Computed values

Q: What does DFT (PBEsol) give for Ga2SSe2 (Cc)?
A: The lowest q = 0 optical phonon frequency ν_opt (minus sign if imaginary) is 55.58 cm-1, the average electronic part of the relative permittivity is 7.331 and the n∞ (orientational average) is 2.708.

Task: estimate the AM05 result for trigonal barium cobalt niobate (Ba₃CoNb₂O₉) (#164).
Answer: average DOS within approximately ±0.4 eV of the Fermi level 0.223 states/eV per atom, DOS spin polarization near EF -96.70 % and maximum site-projected spin moment 2.541 Bohr magnetons
In experiments on it, the ordered moment is 1.02 μB (for Co, 0.244 K, neutron powder diffraction).

Task: estimate the HSE06 hybrid DFT result for monoclinic La₄GeAsTe₂ (#10) (remark: doubtful: it includes the strain energy of another functional's geometry).
Answer: formation energy -1.71 eV/atom

Task: estimate the HSE06 hybrid DFT result for monoclinic Cs₂KHS₂O₈ (#12).
Answer: formation energy -1.77 eV/atom

Q: What does DFT (PBEsol) give for Cu8Ge (I4/mmm) (-1% biaxial strain in the (001) plane)?
A: The average DOS within approximately ±0.2 eV of the Fermi level is 0.280 states/eV per atom, the strain energy is 1.273 meV atom⁻¹ and the direction-averaged in-plane stress σip (positive for tension) is -1.714 GPa.

Task: estimate the r2SCAN meta-GGA result for karelianite (vanadium sesquioxide) (at a pressure of 9 GPa).
Answer: unit-cell parameter a 4.917 angstrom, c lattice constant 13.90 angstrom, mass density 5.131 g cm⁻³, mean nearest-neighbour (NN) spacing 1.948 angstrom, shortest center-to-vertex distance in the O coordination polyhedron 1.948 angstrom and maximum distance from O to its first-shell neighbors 2.047 angstrom
Measurements on V2O3 (corundum, R-3c) at ambient pressure find a density of 4.87 g/cm³ (given as specific gravity). Measurements on V2O3 (α-Al2O3 type, R-3c) at ambient pressure find a = 4.933, c = 13.94 Å.

Q: What does r2SCAN meta-GGA give for Ti5NbC2 (Pm) (remark: doubtful: it includes the strain energy of another functional's geometry)?
A: The formation energy is -0.49 eV/atom.

Q: What does PET-OMat-S (machine-learned potential) give for tetragonal Mn₂Ir₄InAl (#123)?
A: The lowest q = 0 optical phonon frequency ν_opt (minus sign if imaginary) is 86.13 cm-1.